Simulation summary

1. NiBF$_6$ [P1]: r2SCAN+U cell volume per atom 13.4 A^3/atom
2. B$_{28}$C$_3$ [P1]: r2SCAN cell volume per atom 7.2 A^3/atom
3. ordered Cs$_{0.8}$Rb$_{0.2}$Au [I4/m]: r2SCAN cell volume per atom 46.9 A^3/atom
4. TmHf$_3$O$_3$N$_3$ [I2$_1$3]: r2SCAN cell volume per atom 13.0 A^3/atom
5. Sr$_2$Ga$_2$Te$_5$ [Pbca]: r2SCAN cell volume per atom 33.7 A^3/atom
6. Zn$_3$TiO$_5$ [P6$_3$/mmc]: r2SCAN cell volume per atom 12.4 A^3/atom
7. Nb$_3$V$_2$Te$_4$ [C2/m], nonmagnetic calculation: r2SCAN cell volume per atom 22.7 A^3/atom
8. Co$_2$Al$_2$Si [Pbcn], nonmagnetic calculation: r2SCAN cell volume per atom 12.4 A^3/atom
9. ScGaHfO$_5$ [Cmc2$_1$]: r2SCAN cell volume per atom 12.7 A^3/atom
10. Pt$_2$IrTe$_6$ [P$\bar{3}$m1], nonmagnetic calculation: r2SCAN+rVV10 cell volume per atom 24.6 A^3/atom
11. Fe9(OH)27·5H2O [P1]: r2SCAN+U+rVV10 cell volume per atom 8.1 A^3/atom
12. MgGaAsPo [R3m]: r2SCAN cell volume per atom 29.0 A^3/atom
13. Ca$_2$La$_7$Ni$_3$N$_9$ [C2/m]: r2SCAN cell volume per atom 17.2 A^3/atom
14. NbCrP3 [Pmc21]: r2SCAN+rVV10 cell volume per atom 14.8 A^3/atom
15. LiSi3N4 [Pbcn]: r2SCAN cell volume per atom 10.4 A^3/atom
16. BaLa$_2$Se$_4$ [I$\bar{4}$2d]: r2SCAN cell volume per atom 28.8 A^3/atom
17. YAl$_4$N$_5$ [Cmmm]: r2SCAN cell volume per atom 10.3 A^3/atom
18. YW$_4$B [P6/mmm]: r2SCAN cell volume per atom 17.0 A^3/atom
19. chromium monoboride [Pnma]: r2SCAN cell volume per atom 8.4 A^3/atom [measured: CrB (Cmcm): volume 8.55 Å³/atom (diffraction)]
20. AgFe$_4$F$_{14}$ [Pnnm]: r2SCAN+U cell volume per atom 12.3 A^3/atom
21. Y5C3P [Cm]: r2SCAN cell volume per atom 21.7 A^3/atom
22. Zn$_3$O$_2$S [Pmc2$_1$]: r2SCAN+rVV10 cell volume per atom 13.8 A^3/atom
23. Nb$_6$Co$_7$ mu phase: r2SCAN cell volume per atom 13.9 A^3/atom
24. NiPd2O3 [Cm]: r2SCAN+U cell volume per atom 11.4 A^3/atom